Task: estimate the rVV10 result for Tl₃Ga₃SeS₂Te₃ (P1).
Answer: lowest optical phonon at the zone centre (negative if imaginary) 26.07 cm⁻¹

Task: estimate the hybrid DFT (HSE06) result for Mg₂HgZn₂Se₅ (R3m) (uniaxial strain ∥ [11-20]: +1%).
Answer: mean transverse strain -0.319 %

Task: estimate the EAM (force field) result for Co₂Ni₃Ag (P4/mmm).
Answer: bulk modulus 139 GPa

Task: estimate the r2SCAN+D3(BJ) result for Nb4C2SeSTe2 (Cm) (+1.5% biaxial strain in the (100) plane, other dimensions held).
Answer: lowest optical phonon at the zone centre (negative if imaginary) 93.74 cm⁻¹

Q: What does sX-LDA give for Ba2SrCaS4 (P2/m) (+2.25% uniaxial strain along [100])?
A: The calculated smallest direct gap is 2.562 eV, the energy relative to the unstrained cell is 2.850 meV/atom and the uniaxial stress, positive in tension is 1.584 GPa.

Task: estimate the DFT (r2SCAN) result for Cd5S2Se3 (R-3m) (remark: without LO-TO splitting).
Answer: top optical phonon 262 cm⁻¹

Task: estimate the DFT (PBEsol) result for Rb₂I₂BrCl (Cm) (superlattice with 1/1 periodicity).
Answer: bulk modulus 10 GPa

In the lab, NbCo2Al (Fm-3m) shows an ordered moment of 0.67 μB (for Co).
Q: What does WC give for Heusler NbCo2Al (Fm-3m)?
A: The density of states within about 0.2 eV of the Fermi level is 0.313 states/eV per atom, the mean Fermi velocity is 3.337 10⁵ m/s, the spin polarisation near the Fermi level is 71.28 % and the largest spin moment on one atom is 1.020 μB.

Task: estimate the SOGGA11 result for MgBeSn₂As₄ (I-4).
Answer: mean electron mass 0.07 electron masses

Task: estimate the hybrid DFT (HSE06) result for AgBSe₂ (Cc) (at a pressure of 8 GPa) (remark: doubtful).
Answer: lowest optical phonon at the zone centre (negative if imaginary) 46.20 cm⁻¹

Q: What does TASK give for CdIn₄P₄S (R3m)?
A: The mean electron mass is 0.13 electron masses.

Task: estimate the HSE12s result for CrMoSi₄C₆ (P3m1).
Answer: density of states within about 0.4 eV of the Fermi level 0.140 states/eV per atom, spin polarisation near the Fermi level 25.03 % and largest spin moment on one atom 2.302 μB

Q: What does DFT (PBEsol) give for InAl₂PSb₂ (P3m1)?
A: The density of states within about 0.2 eV of the Fermi level is 0.048 states/eV per atom, the shear modulus (Hill average) is 26.98 GPa, the Young's modulus (Hill average) is 69.68 GPa, the elastic constant C11 is 93.00 GPa, the elastic constant C12 is 37.56 GPa and the elastic constant C13 is 32.26 GPa.

Task: estimate the DD-r2SCANH result for NiSc₂SiO₆ (R-3).
Answer: calculated band gap 6.23 eV

Q: What does DFT (LDA) give for Pb₂AlNbO₆ (Fm-3m)?
A: The volume is 11.6 Å³ per atom.

Task: estimate the DFT (PBEsol) result for CaHe₂HfF₆ (Fm-3m) (remark: doubtful).
Answer: mean electron mass 2.18 electron masses

Task: estimate the DFT (PBEsol) result for Cd6ZnS7 (R3m) (remark: doubtful).
Answer: mean electronic relative permittivity 6.407, mean lattice thermal conductivity at 300 K 8.111 W/(m K), lattice thermal conductivity across the c axis at 300 K 8.127 W/(m K), lattice thermal conductivity along the c axis at 300 K 8.080 W/(m K), mean lattice thermal conductivity at 300 K with a single isotope of each element 8.410 W/(m K) and long-wavelength refractive index (mean over directions) 2.531

Q: What does PET-OMat-S (machine-learned potential) give for ZnTl2SnAs4 (I-42m)?
A: The volume is 29.1 Å³ per atom.

Task: estimate the AM05 result for GaAl₂Sb₃ (Imm2).
Answer: calculated smallest direct gap 0.834 eV

Q: What does DFT (r2SCAN) give for CdCo₂P₂ (I4/mmm) ((100)-plane biaxial strain: +1.5%, cell clamped out of plane)?
A: The mean distance to the nearest neighbour is 2.376 Å, the shortest distance from P to its first shell of neighbours is 2.233 Å and the longest distance from P to its first shell of neighbours is 2.269 Å.

Experimentally, SiO2 (P42/mnm) has an optical gap of 8.75 eV (single crystal, 290 K, optical absorption threshold).
Q: What does hybrid DFT (HSE06) give for SiO₂ (I-4)?
A: The calculated smallest direct gap is 7.575 eV.

Q: What does SevenNet-l3i5 (machine-learned potential) give for Ti₄C₂GeZn (P-6m2)?
A: The shear modulus (Hill average) is 69.25 GPa, the Young's modulus (Hill average) is 177.0 GPa, the elastic constant C11 is 231.4 GPa, the elastic constant C12 is 89.43 GPa, the elastic constant C13 is 83.12 GPa and the elastic constant C33 is 221.3 GPa.

Q: What does r2SCANh give for AgGaSeTe (I2₁2₁2₁) (in the AgInSeTe lattice)?
A: The calculated band gap is 0.98 eV.

Q: What does WC give for BaSr₂MgO (P4/mmm)?
A: The lowest optical phonon at the zone centre (negative if imaginary) is 52.18 cm⁻¹.